- Sb2Te2Se [Immm]: PBEsol GH 17.20 GPa, modulus of elasticity (Hill average) 45.07 GPa, Hill-averaged Poisson ratio 0.310, polycrystalline longitudinal elastic wave velocity vl 3.144 km s⁻¹, vt (polycrystal) 1.651 km s⁻¹, Debye temperature (elastic) 176.1 K
- Co2AlPb2 [P-3m1]: HSE06 volume 18.5 Å³ per atom
- CuMoFe2Pt4 [P4/mmm], +0.75% biaxial strain in the (001) plane: TM net spin moment 0.87 μB per atom
- Pb2ZrTiN4 [P4mm], on the lattice of Ba2ZrTiN4: r²SCANh calculated band gap Eg 1.16 eV
- CHI3 [P6_3], at 8 GPa: TASK electron band mass 0.44 m₀
- MnGeO3 ilmenite, -1.5% biaxial strain in the (0001) plane, other dimensions held: r2SCAN net spin moment 0.00 μB per atom
- Mg2GeO4 [I4/mmm]: MACE-MPA-0 (machine-learned potential) volume 10.7 Å³ per atom [observed: Mg2GeO4 (Fd-3m): volume = 10.01 Å³/atom (diffraction)]
- ZrTiPd2 [P4/mmm]: PBEsol compression modulus 157 GPa
- Sc6O3N2 [C2/m]: PBEsol density of electronic states g(E) within roughly 0.4 eV on either side of the Fermi level 0.350 states/eV per atom
- Mg2ZnBN3 [I4/mmm]: PET-OMAD-S (machine-learned potential) compression modulus 123 GPa
- NbVReMoB4 [Amm2], +1% biaxial strain in the (100) plane: PET-OMAD-S (machine-learned potential) elastic strain energy 2.958 meV/atom, mean in-plane normal stress in the tension-positive convention 4.723 GPa
- Cs2KTbCl6 [Fm-3m]: PBEsol max. atomic spin moment ms 5.857 Bohr magnetons